- Sc$_{2}$Ni$_{4}$PbSn (P4/mmm): r2SCAN volume 15.3 Å^3/atom
- CaAuSb (P6$_{3}$/mmc): r2SCAN+rVV10 volume 25.1 Å^3/atom [experimental value: volume 23.85 Å³/atom (diffraction)]
- K$_{2}$AuC$_{6}$ (P-3m1): r2SCAN+rVV10 volume 17.0 Å^3/atom
- ordered In$_{0.5}$Al$_{0.5}$N (Pmc2$_{1}$): r2SCAN volume 12.8 Å^3/atom
- BaY$_{2}$S$_{4}$ (Pnma): r2SCAN volume 25.8 Å^3/atom
- ThAl (Cmcm): r2SCAN+rVV10 volume 26.7 Å^3/atom
- Pd$_{8}$Pt$_{11}$Zn$_{5}$ (P4/mmm): PBEsol volume 14.5 Å^3/atom
- CaIn2As2 (P63/mmc): r2SCAN+rVV10 volume 26.5 Å^3/atom
- NaSr2AuO4 (P4/mmm): r2SCAN volume 14.8 Å^3/atom
- K$_{2}$O$_{2}$ (potassium peroxide) (P6$_{3}$/mmc): r2SCAN+rVV10 volume 17.0 Å^3/atom [experimental value: K2O2 (Cmce): volume 19.10 Å³/atom (diffraction)]
- cotunnite-type calcium fluoride: HSE06 volume 12.6 Å^3/atom [experimental value: CaF2 (Fm-3m): volume 13.58 Å³/atom (diffraction)]
- CuTl$_{2}$ (Fm-3m): r2SCAN volume 23.4 Å^3/atom
- PtBi2 (Fm-3m): r2SCAN volume 26.4 Å^3/atom [experimental value: PtBi2 (Pa-3): volume 25.08 Å³/atom (diffraction)]
- Y$_{4}$Ge$_{3}$ (I-43d): r2SCAN volume 24.7 Å^3/atom
- RbAu (rubidium auride) (Fm-3m): r2SCAN volume 42.1 Å^3/atom [experimental value: RbAu (Pm-3m): volume 34.64 Å³/atom (diffraction)]
- RuGaAl (P4/mmm): r2SCAN+rVV10 volume 13.7 Å^3/atom
- RbTl$_{3}$IBr$_{3}$ (Pm-3m): r2SCAN+rVV10 volume 38.6 Å^3/atom
- NaHoIn8 (Amm2): r2SCAN volume 25.2 Å^3/atom
- Rb$_{2}$HfO$_{3}$ (Cmcm): r2SCAN volume 19.3 Å^3/atom
- Pd$_{3}$Si (I4/mcm): PBEsol volume 14.0 Å^3/atom
- CsClF$_{4}$ (C2/m): HSE06 volume 20.6 Å^3/atom
- SnPo (Fm-3m): r2SCAN+rVV10 volume 33.7 Å^3/atom
- Y2Ti3WO12 (P21/c): r2SCAN volume 11.4 Å^3/atom
- Li$_{2}$Mg$_{2}$HfSe$_{5}$ (C2/m): r2SCAN volume 20.4 Å^3/atom